Simulation summary

Q: What does r²SCAN+D3(BJ) give for the (110) surface of LaSO [Cmce] (13.4 Å film)?
A: The CBM depth below vacuum is 1.6 eV.

Q: What does HSE06@PBE give for a 2D form of 2H-WS$_{2}$ [#194] (3 ML)?
A: The CBM depth below vacuum is 3.7 eV.
In experiments on WS2 (R3m), the electron affinity is 3.62 eV (film, 1 layer, inverse photoemission with UPS).

Task: estimate the DFT (PBE) result for a sheet of Sc4SeS5 (remark: doubtful).
Answer: CBM depth below vacuum 5.2 eV

Q: What does DFT (PBE) give for the AlN(10$\bar{1}$0) surface (film 10.8 angstroms in thickness)?
A: The CBM depth below vacuum is 3.0 eV.
In experiments on AlN (P63mc), the electron affinity is 1.9 eV.